* sillimanite (Al2SiO5) (Pnma), +3% biaxial strain in the (100) plane: DFT-PBEsol calculated Eg (direct) 4.785 eV; vs observed: unstrained Al2SiO5 (Pnma): band gap 9.1 eV (single crystal, XPS valence edge plus core-level electron energy loss onset)
* CsAu₃Se₂ (No. 164): HSE06@PBE calculated Eg (direct) 2.546 eV
* PbHfO₃ (No. 160): DFT-PBE calculated Eg (direct) 3.034 eV; vs observed: PbHfO3 (perovskite, Pbam): band gap 3.4 eV (optical measurement)
* GaAlAs₂ (No. 8): DFT (LDA) calculated Eg (direct) 0.863 eV
* AlIn₂GaS₆ (No. 146): HSE06@PBE calculated Eg (direct) 2.035 eV
* GeSiO₄ (No. 65), +2.4% uniaxial strain parallel to [100]: DFT-PBEsol calculated Eg (direct) 2.930 eV
* Ge₃S₄Se₂, nanosheet: GLLB-SC calculated Eg (direct) 0.510 eV
* InAlN2 (P3m1), +1% biaxial strain in the (11-20) plane: HSE06@PBE calculated Eg (direct) 1.906 eV; vs observed: Al0.5In0.5N (alloy, wurtzite, P63mc): optical gap 2.56 eV (film, sputtered on sapphire, degenerate n-type 10^20-10^21 cm-3, Burstein-Moss shifted)
* TaNS (No. 12): HSE06@PBE calculated Eg (direct) 2.638 eV
* SnGeO₄ (No. 65), +3% uniaxial strain parallel to [001]: HSE06@PBE calculated Eg (direct) 2.147 eV
* Zn₂PI (No. 156): PBEsol+D3 calculated Eg (direct) 0.725 eV
* Rb₂BrI (No. 123), in the Cs₂BrI lattice: HSE06@PBE calculated Eg (direct) 4.031 eV
* Ga₅P₂As₂Sb (No. 8), biaxially strained by -3% in the (001) plane: GLLB-SC calculated Eg (direct) 1.084 eV
* Ge₂Si (No. 12), under 2 GPa pressure: HSE06@PBE calculated Eg (direct) 1.657 eV
* MgGeN₂ (No. 156): DFT-PBE calculated Eg (direct) 0.271 eV; vs observed: MgGeN2 (Pna21): band gap 4.28 eV (film, optical transmittance)
* AgAlSSe (No. 9), biaxially strained by -0.75% in the (010) plane: HSE06@PBE calculated Eg (direct) 2.549 eV